First-principles data

Compound; Space group; Case; Method; Remark; Result; experiment
orthorhombic tantalum tungsten sulfide (TaW3S8); #25; ε_biax = -3% in the (010) plane; r²SCAN+D3(BJ); -; "cell parameter a 3.114 Å; b 12.38 Å; unit-cell parameter c 5.399 Å; density ρ 7.891 g/cm³; nearest-neighbor distance averaged over all atoms 2.395 Å; minimum distance from S to its nearest neighbors 2.393 Å"; -
orthorhombic GeTeSe4; #65; -; PBEsol; -; "density ρ 5.423 g/cm³; nearest-neighbor distance averaged over all atoms 2.609 Å; cell parameter a 8.894 Å; b 9.111 Å; unit-cell parameter c 3.900 Å; average distance from the Se site to its first coordination shell 2.766 Å"; -
Ag9In2Sn; P-3m1; -; SCAN; -; D(E) averaged from about 0.4 eV below to about 0.4 eV above E_F 0.286 states/eV per atom; -
SrBi2; Cmcm; -; PET-OMat-S (machine-learned potential); without LO-TO splitting; highest phonon wavenumber at q = 0 (without LO–TO splitting) 124 cm⁻¹; -
rhombohedral gadolinium manganese carbide (Gd2Mn17C3); #166; -; PBE+U; -; max. atomic spin moment m_s 6.860 μB; -
monoclinic indium gallium aluminum nitride (In2GaAlN4); #8; -; PET-MAD-S 1.6 (machine-learned potential); without LO-TO splitting; highest phonon wavenumber at q = 0 (without LO–TO splitting) 710 cm⁻¹; -
monoclinic NaLaScNbO6; #12; uniaxially strained by +2% along [100]; PET-OMAD-S+D3(BJ) (machine-learned potential); -; mean atomic volume 12.6 Å³ per atom; -
HfZr3O8; P4/mmm; -; revPBE; -; theoretical smallest direct gap 3.414 eV; -
Bi3AsSe6; -; 2D form, uniaxial strain of +1.2% parallel to the shortest primitive vector; PBE; -; in-plane transverse strain -0.330 %; -
tetragonal AlAg intermetallic; #123; -; r2SCAN; -; D(E) averaged from about 0.2 eV below to about 0.2 eV above E_F 0.362 states/eV per atom; -
α-CsPbI3; -; under 1 GPa; PBE+D3(BJ); -; mean atomic volume 48.4 Å³ per atom; CsPbI3 (Pnma) at ambient pressure: volume 47.46 Å³/atom (295 K, diffraction)
CdHgMg2Se4; Pmm2; +1.5% shear strain between [010] and [100]; PET-OMAD-S (machine-learned potential); -; "energy relative to the unstrained structure 0.160 meV per atom; shear stress σ_s 0.122 GPa"; -
FeCoNi; Imm2; +3% biaxial strain in the (001) plane, other dimensions held; LDA; -; "D(E) averaged from about 0.2 eV below to about 0.2 eV above E_F 1.293 states/eV per atom; mean Fermi speed 2.299 10⁵ m/s; spin polarization around the Fermi energy -73.42 %; max. atomic spin moment m_s 2.606 μB"; -
Fe2IrPt3Ni2; Pmmm; -; PET-OMat-S (machine-learned potential); -; B_0 140 GPa; -
trigonal Hf4BNS2; #164; -; PET-OMat-S (machine-learned potential); -; B_0 156 GPa; -
Pt3NiGeSi3; Pm; at 4 GPa; PBEsol; -; D(E) averaged from about 0.2 eV below to about 0.2 eV above E_F 0.274 states/eV per atom; -